Simulation summary

Task: estimate the HSE06 result for Pb6S3SeTe2 (#12).
Answer: calculated lowest direct band-gap energy E_dir 1.013 eV

Q: What does PBE give for the (11-20) InBAsBi surface (#160) (6.2 Å slab)?
A: The γ_surf is 0.40 J m⁻².

When bulk Si (Fd-3m) is measured, the smallest direct gap is 3.4 eV (300 K).
Task: estimate the PBE result for the (111) surface of diamond cubic Si (Fd-3m) (15.8 Å film, hydrogen-capped).
Answer: calculated lowest direct band-gap energy E_dir 1.601 eV

Q: What does rev-vdW-DF2 give for an ultrathin sheet of HfSn2S5Se (#8) (number of layers: 2)?
A: The calculated E_gap is 0.60 eV.

Q: What does PBEsol give for Na2CoGaO4 (#12)?
A: The min. internuclear distance is 1.943 Å.

Q: What does PBEsol give for the (010) surface of Al2B2N3P (Cm) (4.0 Å film)?
A: The γ_surf is 1.27 J m⁻².

Q: What does PBEsol give for the (110) B1 strontium telluride surface (11.7 Å slab)?
A: The γ_surf is 0.65 J m⁻².

Task: estimate the PET-OMAD-S (machine-learned potential) result for the point defect B_C (site 1 of 3) in ZrTa5C6 (#164) (substituted fraction x = 1/24).
Answer: substitution energy 0.14 eV

When Bi2O2Te (I4/mmm) is measured, a = 3.98, c = 12.7 Å (tetragonal layered).
Q: What does r2SCAN give for Bi2O2Te (bismuth oxytelluride) (#139)?
A: The unit cell dimension a is 3.992 Å and the lattice constant c is 12.79 Å.

Q: What does PET-OMAD-S (machine-learned potential) give for Be2Pb2As3P (R3m)?
A: The bulk modulus K is 59 GPa.

Q: What does PBEsol give for the (0001) ilmenite-type lithium niobate surface (#148) (18.9 Å slab)?
A: The valence band maximum below the vacuum level is 6.75 eV.

Q: What does PBEsol give for HfTiO4 (P21)?
A: The atomic volume is 10.1 Å³/atom.

Task: estimate the LDA result for the (001) KSbS2 surface (#15) (8.8 Å slab).
Answer: γ_surf 0.28 J m⁻²

Q: What does PET-MAD-S 1.6 (machine-learned potential) give for the (11-20) PbSn2Se3 surface (#164) (6.4 Å slab)?
A: The γ_surf is 0.54 J m⁻².

Task: estimate the PBE result for the (10-10) ordered Si0.5Ge0.5 surface (#166) (film thickness: 4.6 Å, termination: H).
Answer: valence band maximum below the vacuum level 5.09 eV

Task: estimate the PBE result for TiV2MoO10 (#99).
Answer: bulk modulus K 43 GPa

Task: estimate the PBE+D3 result for the (11-20) HgCdSeTe surface (#160) (4.6 Å slab).
Answer: calculated lowest direct band-gap energy E_dir 1.756 eV

Task: estimate the PBEsol result for the point defect Sn_Sb in a sheet of InSbSe2Te (25% Sn doping).
Answer: vertical height h between the lowest and highest atoms 6.850 Å, mean dopant-site bond length (CN = 6) 2.929 Å and areal strain based on area per atom -0.735 %

Q: What does r2SCAN give for the point defect Te_Cl in H4CoO2Cl2 (#12) (12.5% Te doping) (remark: doubtful)?
A: The calculated energy gap between occupied and unoccupied states is 0.518 eV.

Task: estimate the revPBE result for Ca2MgNi3H9 (#164).
Answer: ΔEf -0.35 eV atom⁻¹

Experiment gives undoped PbSnF4 (fluorite, Fm-3m) a band gap of 3.5 eV (quenched to room temperature).
Task: estimate the HSE06 result for In substituting for Sn in PbSnF4 (C2221) (1 in 4) (remark: doubtful).
Answer: calculated maximum gap around the Fermi energy 1.578 eV and net spin magnetization integrated over the cell 1 μB

Q: What does PBEsol give for the (010) M'-yttrium tantalate surface (10.8 Å slab)?
A: The γ_surf is 0.74 J m⁻².

In the lab, ZrN (Fm-3m) shows a work function of 3.9 eV.
Q: What does PBEsol give for the (10-10) surface of ZrN (P63/mmc) (8.2 Å film)?
A: The work function is 3.98 eV.

When Al2O3 (R-3c) is measured, a = 4.758, c = 12.991 Å (sapphire, 298 K) and the density is 3.96 g/cm³ (hexagonal close-packed oxygen (corundum)).
Q: What does PBE give for alpha-Al2O3 (R-3c)?
A: The unit cell dimension a is 4.808 Å, the lattice constant c is 13.12 Å, the mass per unit volume is 3.868 g/cc, the average nearest-neighbour interatomic distance is 1.874 Å and the min. internuclear distance is 1.874 Å.

Task: estimate the PBE result for ordered Ga0.5Al0.5Sb (#160).
Answer: unit cell dimension a 4.395 Å, lattice constant c 21.52 Å, mass per unit volume 4.709 g/cc, average nearest-neighbour interatomic distance 2.690 Å and min. internuclear distance 2.689 Å

Q: What does PBEsol give for the (11-20) PtPdNi2Si2 surface (#156) (7.7 Å slab) (remark: doubtful: it includes the strain energy of another functional's geometry)?
A: The γ_surf is 1.81 J m⁻².

Task: estimate the PBEsol result for the (11-20) B2NP surface (#160) (7.2 Å slab).
Answer: electron affinity (EA) 4.93 eV

Q: What does Stillinger-Weber (force field) give for ordered ZnS0.4Te0.6 (#160)?
A: The lowest ω_opt(Γ) (< 0 if imaginary) is 40.30 cm-1.

Q: What does PBEsol give for the (001) surface of FeSi-type RuSi (P213) (21.3 Å film) (remark: doubtful: it includes the strain energy of another functional's geometry)?
A: The γ_surf is 2.42 J m⁻².

Task: estimate the LDA result for the (001) NaCl-type magnesium selenide surface (13.6 Å slab).
Answer: electron affinity (EA) 3.73 eV

Q: What does PW91 give for TaN (P-62m)?
A: The electronic DOS in a window of about ±0.2 eV centered on the Fermi energy is 0.097 states/eV per atom.

As measured, GaSe (P-6m2) has an ionisation energy of 5.4 eV (ultraviolet photoemission in ultrahigh vacuum).
Task: estimate the r2SCAN+D3(BJ) result for an ultrathin sheet of 2H β-gallium selenide (1-layer-thick film).
Answer: valence band maximum below the vacuum level 6.06 eV